Computed values

Formula, Space group, System, observed, Method, Remark, Result
Cu2SiSe3, Cc, +4.5% biaxial strain in the (100) plane, -, r²SCAN, -, median of the energy distribution of optical transitions 3.106 eV; energy relative to the unstrained structure 34.49 meV per atom; half-trace of the in-plane stress tensor (compression negative) 5.573 GPa
ZrTaV6, Amm2, -, -, HSEsol, -, N(E) within ~0.2 eV of EF 0.833 states/eV per atom
Ba3As2Sb, P-62m, -, -, r²SCAN, -, ρ_calc 4.866 g/cm3; mean nearest-neighbour distance 3.036 Å; cell parameter a 8.972 Å; unit-cell edge length c 6.693 Å; d_avg (Sb site to first-shell neighbours) 2.829 Å
Cs2Hg2Br2I3Cl, Pm, +1.6% uniaxial strain along [001], -, GW (G₀W₀@HSE06), doubtful: the cell may not be fully relaxed, theoretical energy band gap 4.31 eV
tetragonal MnB, #141, -, MnB (Pnma): volume = 8.58 Å³/atom (diffraction), optPBE-vdW, -, atomic volume 8.4 Å³ per atom
monoclinic MgCd3Zn2Se6, #8, "(001) biaxial strain, ε∥ = -1.5%, ε⊥ = 0", -, GGA-PBEsol, -, harmonic average of the effective mass of holes over crystal directions 0.264 m_0; energy relative to the unstrained structure 4.987 meV per atom; half-trace of the in-plane stress tensor (compression negative) -1.912 GPa
hexagonal CaPdAs, #187, -, -, GW (G₀W₀@PBEsol), -, theoretical energy band gap 0.00 eV
monoclinic HfSn2TiS8, #12, (001)-plane biaxial strain: +3.6%, -, r²SCAN, -, atomic volume 24.0 Å³ per atom
monoclinic Ni2AuAgSb4, #10, -, -, PBEsol+DMFT, -, largest screened d-shell local moment in the paramagnetic phase 0.049 μ_B; max. instantaneous d moment 0.960 μ_B; quasiparticle mass renormalisation 1.101
ZnAs2, Pna21, -, ZnAs2 (P21/c): volume = 23.29 Å³/atom (diffraction), r²SCAN, -, atomic volume 23.3 Å³ per atom
YAuOS, Cmme, -1% biaxial strain in the (001) plane, -, HSE, -, theoretical minimum direct band gap 1.127 eV; harmonic average of the effective mass of holes over crystal directions 0.306 m_0; energy relative to the unstrained structure 2.264 meV per atom; half-trace of the in-plane stress tensor (compression negative) -1.799 GPa
monoclinic Na2VS2F, #12, "+2.25% shear, axes [010] and [100]", -, optPBE-vdW, -, N(E) within ~0.4 eV of EF 0.432 states/eV per atom; largest on-site spin moment 1.519 μ_B
hexagonal Pd3Ir, #194, at the lattice parameters of Pd3Co, -, GGA-PBEsol, -, N(E) within ~0.2 eV of EF 1.677 states/eV per atom
rhombohedral SrCa3MgIn3, #160, "R3m site ordering, fraction of unlike pairs = 25%", -, SevenNet-0 (machine-learned potential), -, atomic volume 30.4 Å³ per atom
TiP-type HfAs, #194, (0001)-plane biaxial strain: +3%, -, SCAN, -, N(E) within ~0.2 eV of EF 0.315 states/eV per atom; energy relative to the unstrained structure 19.03 meV per atom; half-trace of the in-plane stress tensor (compression negative) 5.182 GPa
monoclinic Ti8C2N3, #12, -, -, PET-OMat-S (machine-learned potential), -, lowest optical-branch frequency at the BZ center (negative for an imaginary mode) 214.6 cm⁻¹
cubic GeTe, #225, pressure: 4 GPa, -, HSEsol, doubtful: the result may have an error that comes from the set-up or the analysis, theoretical minimum direct band gap 0.183 eV
monoclinic Tl2Al2SeS3, #12, -, -, PET-OMAD-S (machine-learned potential), -, ΔHf -0.77 eV atom⁻¹
tetragonal SrCoCuGa2, #123, -, -, TM, -, theoretical energy band gap 0.00 eV
triclinic AgAu5In4Sb4, #2, pressure: 3 GPa, -, GGA-PBEsol, -, N(E) within ~0.4 eV of EF 0.368 states/eV per atom
triclinic Ag2ScAlSTe3, #1, -, -, HSE, -, electron effective mass 0.71 m_0
monoclinic In2B2PAs3, #8, (010)-plane biaxial strain: -1.5%, -, optB88-vdW, -, theoretical energy band gap 0.00 eV
rhombohedral Ni3Al3Si, #166, -, -, PET-OMat-S (machine-learned potential), -, ΔHf -0.49 eV atom⁻¹
rhombohedral Fe4CoIn2, #166, +1.5% uniaxial strain parallel to [0001], -, GGA-PBEsol, -, magnetization M 1.43 μ_B/atom